Computed values

Compound  Symmetry  System  experiment  Theory  Remark  Magnetic moment [μB per atom]
trigonal strontium yttrium iron oxide (Sr2YFe3O9)  No. 164  -  -  TM  -  0.66
hexagonal intermetallic Ni7Pd2  No. 189  -  -  BLYP  -  0.59
Cr8InGa  P4/m  +1.5% shear strain between [110] and [001]  -  PBEsol  -  0.00
KUCuS3  Cmcm  +1% uniaxial strain along [001]  -  AM05  -  0.33
tetragonal intermetallic Co3Al  No. 123  -  -  HSE06  -  1.33
monoclinic iron cobalt silicide (FeCo3Si2)  No. 12  at 2.5 gigapascals  -  HSE06  doubtful  1.17
tetragonal intermetallic FeRh4ZnCd2  No. 123  -  -  PBEsol  not the ground state  0.54
MoReS3Se  P3m1  at 4 GPa  -  r²SCAN  -  0.13
orthorhombic intermetallic CoIrPt4  No. 65  -  -  LAK  -  0.79
FePt4PdSb  P4/mmm  -  -  N12  -  0.00
MnC18N5H16O4  P-1  +4.5% uniaxial strain along [001]  -  rev-vdW-DF2  -  0.09
tetragonal cobalt aluminum germanide (Co5Al4Ge)  No. 123  magnetic ordering: ferromagnetic  -  PBEsol  -  0.12
rhombohedral potassium chromium selenide (KCrSe2)  No. 166  -  saturation moment per atom 0.6825 μB (in a saturating field, 2 K, vibrating-sample magnetometry)  r²SCAN  -  0.75
WCo8  I4/mmm  -  -  WC  -  1.03
BiVF6  R-3  -  -  PBEsol+SOC  -  0.25
cubic intermetallic TaNiCo4  No. 216  lattice fixed to that of TaIrCo4  -  mBEEF  -  0.95
Zr4CrN5  R-3m  -  -  rev-vdW-DF2  -  0.21
tetragonal iron tin silicide (Fe5Sn4Si)  No. 123  -  -  PBEsol  -  0.04
tetragonal intermetallic HfMn2Zn3  No. 123  lattice fixed to that of HfTi2Zn3  -  LDA  -  1.01
YCo2Mg3  P6/mmm  -  -  PBEsol  -  0.23
Fe2Si  P-3m1  -  -  WC  -  0.67
tetragonal intermetallic Ta2Ag9Ni  No. 123  -  -  PBEsol  doubtful  0.24
tetragonal Ag2FeCuP2O8  No. 81  +3% uniaxial deformation along [001]  -  revPBE0  doubtful: it relaxed to a cell whose proportions differ from the given one's by over 8%  0.36
CrF3  Pm-3m  -  -  optB86b-vdW+U  -  0.75